Computed values

hexagonal lithium tetrahydridoborate (P63mc) was studied in DFT-r2SCAN, where its computed Eg equals 7.3 eV.
Within DFT-HSE06, monoclinic arsenious sulfide (As2S3) (P21) is found to have a computed Eg of 2.6 eV. When As2S3 (amorphous) is measured, the optical gap is 2.32 eV (298 K, Tauc gap).
hexagonal HgAs2O6 (P63/mcm) (start: r²SCAN) was studied in GW (G₀W₀@r²SCAN), where its computed Eg equals 3.3 eV.
Within DFT-r2SCAN, trigonal Y2ThRh9H3 (P-3m1) is found to have a computed Eg of 0.0 eV.
RbHI2 (I4/mcm) was studied in DFT-HSE06, where its computed Eg equals 4.7 eV.
Within DFT-r2SCAN, orthorhombic HoMgO3 (Pnma) (remark: 4f levels left out) is found to have a computed Eg of 0.1 eV.
Within r²SCAN+rVV10, orthorhombic HgZn2S3 (Imm2) is found to have a computed Eg of 1.4 eV.
CdCN2 (R-3m) was studied in r²SCAN+D4, where its computed Eg equals 2.8 eV.
Within an optimally tuned hybrid with spin-orbit coupling, rhombohedral LuAgSe2 (R-3m) is found to have a computed Eg of 2.8 eV.
monoclinic ScMoO4 (C2/m) was studied in DFT-HSE06, where its computed Eg equals 1.6 eV.
Within DFT-r2SCAN, tetragonal TiRh9 (P4/m) is found to have a computed Eg of 0.0 eV.
hexagonal NaCdP (P63/mmc) was studied in r²SCAN+rVV10, where its computed Eg equals 0.8 eV.
triclinic CoCrF6 (P-1) was studied in r²SCAN+U, where its computed Eg equals 1.0 eV.
orthorhombic Cd2Ga5As5I4 (Imm2) was studied in r²SCAN+rVV10, where its computed Eg equals 0.2 eV.
Within DFT-HSE06, rhombohedral lead metagermanate (PbGeO3) (R-3) is found to have a computed Eg of 4.0 eV. In experiments on PbGeO3 (phase not stated), the optical gap is 3.94 eV (powder, nanostructure, flower-like microstructures of nanorods 100-300 nm wide, optical absorption edge).
tetragonal Li2TeCl6 (P42/mnm) was studied in DFT-HSE06, where its computed Eg equals 3.4 eV.
CsCu2P (P4/nmm) was studied in DFT-HSE06, where its computed Eg equals 0.9 eV.
orthorhombic GdThRu6B4 (Pmmm) was studied in DFT-r2SCAN, where its computed Eg equals 0.0 eV.
Within DFT-HSE06, KGaSbH (Pmn21) is found to have a computed Eg of 1.6 eV.
Within DFT-HSE06, orthorhombic lanthanum mononitride (LaN) (Cmcm) is found to have a computed Eg of 1.1 eV.
monoclinic Rb2Hg3Sn2F12 (C2/m) was studied in r²SCAN+rVV10, where its computed Eg equals 2.8 eV.
Within rev-vdW-DF2, trigonal In2PH4I3 (P3m1) is found to have a computed Eg of 2.1 eV.
Within DFT-r2SCAN, orthorhombic WMo2Se4S2 (Amm2) is found to have a computed Eg of 1.5 eV.
Within GW (G₀W₀@r²SCAN), rhombohedral K4PN3 (R3) (start: r²SCAN) is found to have a computed Eg of 2.7 eV.
tetragonal Ba2GaO3F (I4mm) was studied in r²SCAN+rVV10, where its computed Eg equals 3.0 eV.
monoclinic Cd3UO6 (P21/c) was studied in DFT-HSE06, where its computed Eg equals 3.6 eV.
Ca3UO6 (P21/c) was studied in DFT-HSE06, where its computed Eg equals 4.1 eV.
Within r²SCAN+rVV10, rhombohedral CuTiS2 (R3m) is found to have a computed Eg of 0.0 eV.
AlO(OH) (Cmc21) was studied in r²SCAN+D4, where its computed Eg equals 6.2 eV.
CaPbF6 (R-3) was studied in DFT-HSE06, where its computed Eg equals 5.8 eV.
orthorhombic Na3TlGeO4 (P212121) was studied in DFT (LDA), where its computed Eg equals 2.7 eV.
orthorhombic LiMgVO4 (Imma) was studied in DFT-HSE06, where its computed Eg equals 4.9 eV. Measurements on LiMgVO4 (Cmcm) find a band gap of 3.43 eV (powder, UV-Vis diffuse reflectance).